Simulation summary

## Na3Hg2 (P42/mnm)
r²SCAN results
optical absorption per unit volume of a small spherical particle in water between 400 and 700 nm: 59 μm²/μm³
optical absorption per unit volume of a small spherical particle in water between 700 and 1350 nm: 3.6 μm²/μm³

## monoclinic KH4C2PO6 (P21, #4)
r2SCAN shifted to the HSE06 gap results
real part of the refractive index at 589 nm with the electric field 15° off the a axis: 1.51
index of refraction along b at a wavelength of 589 nm: 1.55
refractive index n for 589 nm light polarised at 26° to the c axis: 1.56

## Gd(IO3)3 (P21/c)
r²SCAN results
m_e*: 2.70 mₑ

## monoclinic Rh2IrSe6 (C2/m, #12)
r²SCAN results
Rh–Se nearest-neighbor distance: 2.45 Å
Ir–Se nearest-neighbor distance: 2.49 Å

## cubic Mn3S4 (Fd-3m, #227)
r²SCAN results
number of 3d electrons per manganese atom in filled states: 5.2
E_F-referenced center of mass of the occupied Mn 3d partial DOS: -3.43 eV
number of 3p electrons per sulfur atom in filled states: 4.9
E_F-referenced center of mass of the occupied S 3p partial DOS: -3.59 eV

## monoclinic CaLaV2O6 (Pm, #6)
HSE results
theoretical band gap: 1.6 eV

## orthorhombic CsPaB2O6 (Pmn21, #31)
r²SCAN results
energy above hull (E_hull): 7 meV/atom
cohesive energy: 6.65 eV/atom
crystallographic density D_x: 4.66 g/cm³
energy of formation including the spin-orbit interaction: -3.010 eV/atom

## double perovskite Ba2ScTaO6 (Fm-3m, #225)
r²SCAN results
number of 5p electrons per barium atom in filled states: 5.9
mean energy of the filled barium 5p states measured from the valence band edge: -10.38 eV
number of 3d electrons per scandium atom in filled states: 1.2
mean energy of the filled scandium 3d states measured from the valence band edge: -2.46 eV
number of 5d electrons per tantalum atom in filled states: 2.4
mean energy of the filled tantalum 5d states measured from the valence band edge: -3.26 eV

## farringtonite-type Co3(PO4)2
r2SCAN+U results
compression modulus: 87 GPa
experiment: bulk modulus 75 GPa (farringtonite-type monoclinic, 300 K, high-pressure powder XRD)

## orthorhombic Ba3Ag9Au2 (Immm, #71)
r²SCAN results
mean Bader atomic volume of barium: 26.2 Å3
mean Bader atomic volume of silver: 23.1 Å3
mean Bader atomic volume of gold: 25.8 Å3

## MgGa4S7 (Pmn21)
r²SCAN results
mean Bader atomic volume of magnesium: 7.5 Å3
mean Bader atomic volume of gallium: 12.6 Å3
mean Bader atomic volume of sulfur: 30.9 Å3

## trigonal CrSbPoO6 (P-31c, #163)
r2SCAN+U results
volume: 12 Å^3/atom

## monoclinic La3PuS4 (C2/m, #12)
r²SCAN results
average Bader charge of La: 1.59 e
average Bader charge of Pu: 1.46 e
average Bader charge of S: -1.56 e

## tetragonal Pd2PtGa (P4/mmm, #123)
r²SCAN results
interband part of Im ε(ω) at a photon energy of 0.5 eV: 24
interband part of Im ε(ω) at a photon energy of 0.75 eV: 32
interband part of Im ε(ω) at a photon energy of 1 eV: 29
interband part of Im ε(ω) at a photon energy of 1.25 eV: 25
interband part of Im ε(ω) at a photon energy of 1.5 eV: 29
interband part of Im ε(ω) at a photon energy of 2 eV: 35

## trigonal MgCd5P2Cl6 (P-3m1, #164)
r2SCAN+rVV10 results
heat of formation: -1.1 eV/atom

## rhombohedral Pb3Sb2Te2S4 (R-3m, #166)
r2SCAN+rVV10 results
m* of holes parallel to the (001) plane: 0.16 mₑ
effective mass of holes in the c direction: 0.18 mₑ

## rhombohedral KBaY(BO3)2 (R3m, #160)
r²SCAN results
heat of formation: -3.1 eV/atom

## monoclinic Tl2Hg3S4 (C2/c, #15)
r2SCAN + spin-orbit coupling results
VB spin splitting: 0.00 meV
spin-splitting coefficient α_VB: 0.00 eV Å
conduction-band spin splitting: 0.00 meV
spin-splitting coefficient α_CB: 0.00 eV Å

## orthorhombic LaNi2AsN (Cmcm, #63)
r²SCAN results
real part of the dielectric function at 633 nm: 0.06
imaginary part of the dielectric constant at a wavelength of 633 nm: 12

## monoclinic Er4OsBr4 (C2/c, #15)
r2SCAN+rVV10 results
m_e* (5° from c*): 2.1 mₑ
electron effective mass m_e* along the b direction: 3.2 mₑ
effective electron mass at 5° to the a direction: 3.6 mₑ

## rhombohedral Y3Pd8In (R3m, #160)
r²SCAN results
colour parameter L*: 80
CIE a*: 0.00
CIELAB b*: 2
colour coordinate C* (CIELAB): 2

## monoclinic Ca2PdZn (P21/m, #11)
r²SCAN results
mean Bader atomic volume of calcium: 16.1 Å3
mean Bader atomic volume of palladium: 37.0 Å3
mean Bader atomic volume of zinc: 30.4 Å3

## monoclinic Ba3Pd2Sn4 (C2/m, #12)
r²SCAN results
reflectance at a wavelength of 450 nm: 37 %
reflectance at a wavelength of 550 nm: 40 %
reflectance at a wavelength of 633 nm: 47 %
reflectance at a wavelength of 650 nm: 47 %

## orthorhombic Ba2PtAuIn4 (Amm2, #38)
r²SCAN results
number of 5s electrons per indium atom in filled states: 1.4
E_F-referenced center of mass of the occupied In 5s partial DOS: -5.35 eV
number of 5p electrons per indium atom in filled states: 2.4
E_F-referenced center of mass of the occupied In 5p partial DOS: -2.61 eV